First-principles data

Calculations on β-SrSi2 (I41/amd) (-3% biaxial strain in the (110) plane) with RPBE yield a mean atomic volume of 22.8 Å3/atom. In experiments on unstrained SrSi2 (I41/amd), the volume is 22.63 Å³/atom (diffraction).